Computed values

orthorhombic BaGeO3; DFT (PBEsol); energy relative to the Pm-3m phase: -120.2 meV atom⁻¹
CaZn2N2 [P2/m]; PET-OMat-S (machine-learned potential); atomic volume: 14 A^3/atom
ilmenite-type MgO3Sn [R-3], external pressure of 2.5 GPa; PBE+D3; average electron effective mass: 0.28 m_e
TiSnS2Se2, sheet, on the lattice of HfSnS2Se2; HSE03 (remark: doubtful: this k-mesh is coarse for a metal); E_vac − E_CBM: 6.1 eV
InGa [Aem2]; r2SCAN meta-GGA; unit-cell edge length a: 9.714 Å; lattice constant b: 4.925 Å; lattice parameter c: 8.043 Å; crystallographic density Dx: 6.371 g/cm³; mean NN distance: 2.685 Å
CoLuMnO4 [R3m], biaxially strained by -4.5% in the (0001) plane, cell otherwise fixed; PET-OMat-S (machine-learned potential); strain energy Es: 61.88 meV atom⁻¹; direction-averaged in-plane stress σip (positive for tension): -19.73 GPa
AsIn3P2 [P3m1]; DFT (PBE); atomic volume: 27 A^3/atom
In2GaAlS6 [P-6m2]; DFT (PBEsol) (remark: doubtful: the gap is so narrow that the bands may be crossed or inverted); calculated E_gap: 0.1 eV
NaCl-type SrTe, -1% [111] uniaxial strain; GW (G0W0@PBE); calculated E_gap: 2.8 eV [measured: unstrained SrTe (Fm-3m): smallest direct gap = 3.6 eV (optical spectroscopy)]
BScSe3 [I-4m2], biaxially strained by +3% in the (001) plane, cell otherwise fixed; PET-MAD-S 1.6 (machine-learned potential); strain energy Es: 23.87 meV atom⁻¹; direction-averaged in-plane stress σip (positive for tension): 5.746 GPa
GeSiTi2 [C2/m], -1% biaxial strain parallel to (001); DFT (PBE) (remark: without LO-TO splitting); ω_max(Γ): 344 cm-1
IPW, sheet, at the lattice parameters of WPBr; r2SCAN meta-GGA (remark: doubtful); E_vac − E_CBM: 5.8 eV
Ba2O6SnTi [P4/mmm], input geometry: Pmm2, No. 25; r2SCAN meta-GGA; atomic volume: 13 A^3/atom
GeHgN2 [P3m1]; PET-MAD-S 1.6 (machine-learned potential); arithmetic mean of the Voigt and Reuss shear moduli: 53.05 GPa; VRH-averaged elastic modulus E: 139.9 GPa; elastic constant C11: 169.4 GPa; elastic constant C12: 82.01 GPa; elastic constant C13: 94.09 GPa; elastic constant C33: 338.6 GPa
bcc Cr; r2SCAN meta-GGA (remark: doubtful); elastic constant C44: 113.0 GPa; Poisson's ratio (Hill): 0.283; polycrystalline longitudinal elastic wave velocity vl: 7.837 km/s; polycrystalline shear wave velocity: 4.311 km/s; Debye temperature from elastic constants: 637.0 K [measured: C44 = 101 GPa (single crystal), Poisson's ratio = 0.21 (bcc), longitudinal speed of sound = 6608 m/s (293 K), transverse speed of sound = 4.005 km/s (polycrystal, 293 K), Debye temperature = 600 K (bulk value, not surface)]
RuSe2 [Pnnm], -0.8% [010] uniaxial strain; DFT (PBEsol); unit-cell edge length a: 4.855 Å; lattice constant b: 5.890 Å; lattice parameter c: 3.753 Å; crystallographic density Dx: 8.015 g/cm³; mean NN distance: 2.429 Å; smallest first-neighbour distance of ruthenium: 2.429 Å [measured: unstrained RuSe2 (pyrite, Pa-3): density = 8.25 g/cm³]